DFT results

Compound; Symmetry; System; observed; Theory; Remark; Result
cubic GaMo4Se4S4; F-43m, No. 216; -; -; r²SCAN; the magnetic order is undecided; magnetic moment 0.08 μB per atom
tetragonal TaNb2B3O12; I41/amd, No. 141; -; -; r²SCAN; -; mean atomic volume 8.9 Å3/atom
Y2Si3O3N4 melilite; -; -; -; r²SCAN; -; mean atomic volume 11.8 Å3/atom
trigonal InSbSeS2; P3m1, No. 156; -; -; optB86b-vdW; -; ΔEf -0.40 eV atom⁻¹
trigonal cobalt aluminum oxide (Co2Al4O9); P-3c1, No. 165; -; -; r²SCAN; -; magnetic moment 0.00 μB per atom
tetragonal Mn2Ni8Ga3Al2Si; P4mm, No. 99; (113) slab; -; r²SCAN; -; surface energy per unit area 1.71 J/m²
rhombohedral BaZn2(AsO4)2; R-3, No. 148; -; BaZn2(AsO4)2 (P21/c): volume = 15.90 Å³/atom (diffraction); r²SCAN; -; mean atomic volume 13.1 Å3/atom
Mg4Zr12C3N13; R-3m; -; -; r²SCAN, for the best-conducting or the mean polarisation; above a zero of ε1 at 1.92 eV that is too damped to count; first plasmon energy Ep (best-conducting or mean polarisation) 14.41 eV